First-principles data

r²SCAN run on La2Pd2Au3 in No. 12, -1.5% equibiaxial strain in (010) finished: distance from Au to its farthest first-shell neighbor = 3.312 Å, strain along the (010) plane normal = 1.993 %
r²SCAN run on TaCu2 in Fd-3m, +1.6% biaxial strain in the (110) plane finished: crystal density = 12.44 g/cm3, average nearest-neighbor distance = 2.553 Å, shortest bond length from Cu to its first coordination sphere = 2.387 Å, distance from Cu to its farthest first-shell neighbor = 2.468 Å, strain along the (110) plane normal = -1.714 %
HSE run on K2PuCl6 in No. 164 finished: computed bandgap energy = 2.83 eV
HSE run on chalcopyrite AgAlS2 in I-42d, +4.5% shear strain between [110] and [001] finished: electron band mass = 0.24 m_e
GGA-PBEsol run on Cr2Rh5Pt in No. 139 finished: average volume per atom = 13.3 Å3/atom
r²SCAN run on NbMnFe in No. 74, uniaxial strain ∥ [100]: +2% finished: mean density of states in a window of roughly ±0.2 eV centred on E_F = 1.221 states/eV per atom, strain-induced change in total energy = 4.509 meV per atom, σ_uniaxial (tensile > 0) = 5.764 GPa
GGA-PBEsol run on Ba2PdSe in No. 166 finished: average volume per atom = 34.4 Å3/atom
HSE run on BaBe2ZnB2O6F2 in No. 147 finished: cell length a = 4.597 Å, unit cell dimension c = 7.783 Å, crystal density = 4.388 g/cm3, average nearest-neighbor distance = 1.595 Å, shortest bond length from Ba to its first coordination sphere = 2.707 Å, distance from Ba to its farthest first-shell neighbor = 3.055 Å [measured: a = 4.6, c = 7.704 Å (293 K, X-ray diffraction)]
GGA-PBEsol run on TiPt2Al4 in No. 166, +1.5% equibiaxial strain in (11-20) finished: average volume per atom = 15.9 Å3/atom
rVV10 run on CBr3F3Ge in C2/m finished: computed direct gap E_g,dir = 2.798 eV
DD-r2SCANH run on C3H12AlN in No. 160, +2.4% equibiaxial strain in (11-20) finished: computed bandgap energy = 8.92 eV
GGA-PBEsol run on Cd3HgS4 in Pmm2 finished: E_f = -0.51 eV atom⁻¹